First-principles data

CaLaRu₂Sn₂ [P4mm] was studied in LDA, where its calculated bandgap equals 0.00 eV.
Within HSE06, MgSiN₂ (magnesium silicon nitride) [P3m1] (in the MgGeN₂ lattice) is found to have a calculated bandgap of 2.35 eV. When unstrained MgSiN2 (wurtzite-type superstructure, orthorhombic, Pna21) is measured, the band gap is 5.6 eV (powder, X-ray absorption and emission spectroscopy).
Ca2Rh3Pd [R-3m] was studied in PBEsol, where its calculated bandgap equals 0.00 eV.
AgLi2PS4 [I-42m] (+4.5% shear strain between [100] and [001]) was studied in PBEsol, where its calculated bandgap equals 1.96 eV.
Bi2Se2IBr [Pm] was studied in rVV10, where its calculated bandgap equals 1.02 eV.
BaHN [Cmcm] was studied in HSE06, where its calculated bandgap equals 2.37 eV.
SrIrZn [P-6m2] was studied in HSE06, where its calculated bandgap equals 0.00 eV.
Sc₂InAlN₄ [P4mm] ((001) in-plane biaxial strain of +1.5%) was studied in PBEsol, where its calculated bandgap equals 0.19 eV.
zinc-blende GaN [F-43m] (at 3 GPa) was studied in DSH, where its calculated bandgap equals 3.50 eV. Measurements on GaN (cubic, F-43m) at ambient pressure find a band gap of 3.23 eV (300 K).
EuInAlGe₂ [P3m1] was studied in rVV10+U+SOC, where its calculated bandgap equals 0.00 eV.
MgCdHgZnTe₄ [Pm] was studied in HSE06, where its calculated bandgap equals 1.53 eV.
Within HISS, Na₂Ga₂TeSe₃ [C2] is found to have a calculated bandgap of 3.15 eV.